According to MACE-MPA-0+D3(BJ) (machine-learned potential), 1T-HfSe2 (+2.4% shear deformation between [11-20] and [0001]) has a lowest zone-center optical phonon frequency (negative if imaginary) of 120.9 cm⁻¹.
At the DFT (PBE) level, Ga4PAs3 (space group R3m) ((0001) biaxial strain, ε = +1%) shows a computed Eg (direct) of 0.323 eV. As measured, Ga4PAs3 (alloy, F-43m) has a band gap of 1.72 eV (film, photoluminescence).
According to MACE-MPA-0+D3(BJ) (machine-learned potential), MgSn5O6 (space group Cm) has an average volume per atom of 17.9 Å^3/atom.
According to r2SCAN meta-GGA, alpha-NaOH ((001) biaxial strain, ε = +3%) has a harmonic mean of the directional hole effective masses of 1.497 m_0, a strain-induced change in total energy of 3.105 meV atom⁻¹ and a half-trace of the in-plane stress tensor (compression negative) of 1.792 GPa.
According to SevenNet-0 (machine-learned potential), Ba2SbTaO6 (space group P4/mmm) has an average volume per atom of 15.4 Å^3/atom.
According to GFN1-xTB (tight binding), Ag3AuCl4 (space group P-43m) has a CBM effective mass of 0.79 m_0.
According to r²SCANh, ilmenite-type SnTiO3 (space group R-3) has a computed Eg (direct) of 2.307 eV.
At the SevenNet-0 (machine-learned potential) level, NaBaBi (space group P-62m) ((0001) biaxial strain, ε = +0.75%) shows a strain-induced change in total energy of 0.480 meV atom⁻¹ and a half-trace of the in-plane stress tensor (compression negative) of 0.262 GPa.
According to DFT (PBEsol), O3-NaCrO2 (space group R-3m) (at the lattice parameters of NaNiO2) has a maximum atom-resolved spin moment of 2.813 μ_B.
At the DFT (PBEsol) level, CsCl-type AgLi shows an average volume per atom of 15.2 Å^3/atom. Experimentally, AgLi (Pm-3m) has a volume of 15.90 Å³/atom (diffraction).
At the DFT (PBEsol) level, Pd2SiGe (space group P21) (-3% uniaxial strain parallel to [010]) (remark: doubtful: it relaxed to a cell whose proportions differ from the given one's by over 8%) shows an average volume per atom of 14.9 Å^3/atom.
According to DFT (PBEsol), Th3P4-type Hf3N4 has a crystal density of 13.48 g cm⁻³, a mean distance to the closest neighbouring atom of 2.202 Å, a lattice constant a of 6.631 Å and an average of the 8 shortest interatomic distances from the Hf site of 2.298 Å. Experiment gives it a density of 13.06 g/cm³ (cubic (c-Hf3N4)) and a = 6.701 Å (Th3P4 type).
According to PW91, a sheet of W2S3Se (+1.5% uniaxial strain along a shortest lattice vector) (remark: doubtful) has an electron affinity (EA) of 3.64 eV.
According to DFT (PBEsol), Hf6CN3 (space group Pm) has an enthalpy of formation of -1.46 eV atom⁻¹.
According to DFT (PBE), cubic CsPbCl3 (space group Pm-3m) ((001) biaxial strain, ε = +1.6%) has a strain-induced change in total energy of 2.800 meV atom⁻¹ and a half-trace of the in-plane stress tensor (compression negative) of 0.798 GPa.
According to revTPSS, WTeO6 (space group P4mm) (remark: doubtful) has a harmonic mean of the directional hole effective masses of 1.492 m_0.
According to PBE0@PBE, cubic perovskite BaSnO3 (-0.5% uniaxial strain parallel to [001]) has a computed bandgap of 2.75 eV. Measurements on unstrained BaSnO3 (perovskite, Pm-3m) find a band gap of 3.1 eV.
According to r²SCAN+rVV10, AsVO4 (space group Cmcm) has a maximum atom-resolved spin moment of 1.863 μ_B.
At the DFT (PBE) level, In2ScAlN4 (space group Cm) (remark: doubtful) shows a harmonic mean of the directional hole effective masses of 0.487 m_0.
At the DFT (PBEsol) level, PtPdSi2 (space group Pmn21) (remark: doubtful: it includes the strain energy of another functional's geometry) shows an enthalpy of formation of -0.68 eV atom⁻¹.
At the DFT-LDA level, Pb2CuCdO4 (space group P4/mmm) (external pressure of 3 GPa) shows a density of electronic states g(E) within roughly 0.2 eV on either side of the Fermi level of 0.114 states/eV per atom.
At the PBE0 level, In3As2Sb (space group P3m1) (remark: doubtful: the step to a band edge, which was taken from another method's bands, may not hold here) shows a computed bandgap of 0.44 eV.
According to MACE-MPA-0 (machine-learned potential), WTiO4 (space group C2/m) ((001) biaxial strain, ε = -1%) has an average volume per atom of 12.6 Å^3/atom.
At the DFT (PBE) level, vacancy-ordered double perovskite Rb2SnBr6 (space group Fm-3m) (+0.5% biaxial strain in the (110) plane) shows a computed bandgap of 1.31 eV.
At the PBE+D3(BJ) level, Sb2Te3 (space group R-3m) ((0001) biaxial strain, ε = -1%) shows an εzz (z normal to the (0001) plane) of 1.079 %.
At the LAK level, Co6ZrSiGe5 (space group P6mm) (-1.5% biaxial strain in the (0001) plane) (remark: doubtful: the average over energy may be far from the value at the Fermi level itself, and can even change the other way) shows a density of electronic states g(E) within roughly 0.4 eV on either side of the Fermi level of 0.526 states/eV per atom.
According to DFT-LDA, ZrTa3Si4 (space group Pmm2) has a density of electronic states g(E) within roughly 0.2 eV on either side of the Fermi level of 0.429 states/eV per atom.
At the DFT (PBEsol) level, MnNi2Al (space group Fm-3m) shows a lattice constant a of 5.711 Å, a crystal density of 7.105 g cm⁻³, a mean distance to the closest neighbouring atom of 2.473 Å, a minimum distance from Al to its nearest neighbors of 2.473 Å and a first-shell Al bond distance (max.) of 2.473 Å. Experiment gives it a = 5.818 Å (powder, X-ray diffraction).
According to MACE-MPA-0 (machine-learned potential), HgZn3Se4 (space group Cm) has a G_Hill of 20.01 GPa, a Young's modulus E in the Hill approximation of 53.13 GPa, an isotropic Poisson ratio (VRH) of 0.328, a polycrystalline longitudinal sound velocity of 3.663 km s⁻¹, a polycrystalline transverse sound velocity of 1.854 km s⁻¹ and an elastic Debye temperature θD of 210.5 K.
At the MACE-MPA-0 (machine-learned potential) level, La2CoNbS6 (space group P4/mmm) shows a K0 of 85 GPa.
According to r2SCAN meta-GGA, TiWAl6 (space group Cmmm) has an average volume per atom of 15.1 Å^3/atom.
According to DFT-LDA, W4SSe7 (space group P3m1) has a harmonic mean of the directional hole effective masses of 1.085 m_0.